germanium dibromide (GeBr2) in P21/c, monoclinic; r²SCAN+rVV10; gap slope with pressure: -71.5 meV/GPa; calculated gap slope with log volume: 0.97 eV; calculated least direct gap slope with log volume: 0.76 eV; hydrostatic bulk modulus: 13.6 GPa
MgB4 in Pnma; r2SCAN; gap slope with pressure: 3.3 meV/GPa; calculated gap slope with log volume: -0.53 eV; calculated least direct gap slope with log volume: -2.53 eV; hydrostatic bulk modulus: 162 GPa
GeSiS3 in P21/c, monoclinic; r²SCAN+rVV10; gap slope with pressure: -183 meV/GPa; calculated gap slope with log volume: 3.26 eV; calculated least direct gap slope with log volume: 3.32 eV; hydrostatic bulk modulus: 17.8 GPa
Ba3MgPtO6 in R-3c, rhombohedral; r2SCAN; gap slope with pressure: 18.8 meV/GPa; calculated gap slope with log volume: -2.05 eV; calculated least direct gap slope with log volume: -1.89 eV; hydrostatic bulk modulus: 109 GPa
BiMnSbO6 in P-31c, trigonal; r²SCAN+U; gap slope with pressure: -8.7 meV/GPa; calculated gap slope with log volume: 1.30 eV; calculated least direct gap slope with log volume: 1.41 eV; log moment slope with log volume: 0.35; hydrostatic bulk modulus: 149 GPa
CuSnAsS4 in Imma; r2SCAN; gap slope with pressure: 4.3 meV/GPa; calculated gap slope with log volume: -0.34 eV; calculated least direct gap slope with log volume: -2.45 eV; hydrostatic bulk modulus: 78.3 GPa
LiSiB6 in Cmce, orthorhombic; r2SCAN; gap slope with pressure: -13.0 meV/GPa; calculated gap slope with log volume: 2.18 eV; calculated least direct gap slope with log volume: 1.09 eV; hydrostatic bulk modulus: 168 GPa
samarium hydroxide sulfate (Sm(SO4)(OH)) in P21/c, monoclinic; r2SCAN (remark: 4f levels left out); gap slope with pressure: 10.6 meV/GPa; calculated gap slope with log volume: -0.99 eV; hydrostatic bulk modulus: 92.9 GPa
monoclinic sodium carbonate; r2SCAN; gap slope with pressure: 123 meV/GPa; calculated gap slope with log volume: -5.87 eV; calculated least direct gap slope with log volume: -6.26 eV; hydrostatic bulk modulus: 47.7 GPa [measured: bulk modulus = 41 GPa (single crystal, 295 K, single-crystal X-ray diffraction in a diamond anvil cell)]
Mg2InNbN4 in Pmn21, orthorhombic; r2SCAN; gap slope with pressure: 37.4 meV/GPa; calculated gap slope with log volume: -5.03 eV; calculated least direct gap slope with log volume: -5.29 eV; hydrostatic bulk modulus: 135 GPa
Ga2AlTe3 in C2/m, monoclinic; r²SCAN+rVV10; gap slope with pressure: -115 meV/GPa; calculated gap slope with log volume: 2.20 eV; calculated least direct gap slope with log volume: 2.33 eV; hydrostatic bulk modulus: 19.1 GPa
C25H35NO4 in P1; r²SCAN+rVV10; gap slope with pressure: -37.1 meV/GPa; calculated gap slope with log volume: 0.36 eV; calculated least direct gap slope with log volume: 0.33 eV; hydrostatic bulk modulus: 9.6 GPa